Calculated properties

Q: What does r2SCAN+rVV10 give for tantalum triselenide (TaSe₃) (P2₁/m)?
A: The density of states within about 0.4 eV of the Fermi energy is 0.169 states/eV per atom.

Q: What does HSE06 give for a (0 1 0) slab of Ca₃Ga₂Ge₂ (Immm) (8.9 Å thick layer)?
A: The density of states within about 0.2 eV of the Fermi energy is 0.381 states/eV per atom.

Task: estimate the PBEsol result for lithium indium diselenide (LiInSe₂) (I4₁/amd).
Answer: E_f -0.78 eV per atom

Task: estimate the EAM (force field) result for Co₃NiCu₂ (P6̄m2).
Answer: bulk elastic modulus 147 GPa

Task: estimate the r2SCAN+rVV10 result for a (112̄0) slab of Na₂LiCoH₆ (P3̄m1) (5.0 Å thick layer).
Answer: electron affinity (EA) 1.88 eV

Q: What does vdW-DF give for magnesium telluride (MgTe) (R3̄m)?
A: The calculated largest energy gap near the Fermi level is 2.486 eV and the calculated E_gap (HOMO-LUMO) is 2.486 eV.
Experimentally, MgTe (F-43m) has a band gap of 3.5 eV (quoted in the Experimental column of Table 1).

Task: estimate the SOGGA result for Bi substituting for Si in TiSi2 (P3212) (1 in 18).
Answer: energy of substitution 2.16 eV

Q: What does r2SCAN+SOC give for a (0 0 1) slab of Zr₂InN (Cmcm) (6.9 Å thick layer) (remark: doubtful: it includes the strain energy of another functional's geometry)?
A: The specific surface energy is 1.31 J/m2.

Task: estimate the PET-OMat-S (machine-learned potential) result for a Se substitutional on Te in MgPtTe (F4̄3m) (sublattice concentration 1/8).
Answer: energy of substitution 0.28 eV

Q: What does r²SCAN give for NbMoN₂ (Pmma)?
A: The density of states within about 0.4 eV of the Fermi energy is 0.416 states/eV per atom.

Q: What does PBEsol give for a (1 0 1) slab of Fe₅AlSi₄ (P4/mmm) (10.8 Å thick layer)?
A: The net magnetization is 0.24 μB/atom.

Task: estimate the HSE06 result for In substituting for Au in Ta4AuC3 (P63/mmc) (25% In).
Answer: density of states within about 0.4 eV of the Fermi energy 0.301 states/eV per atom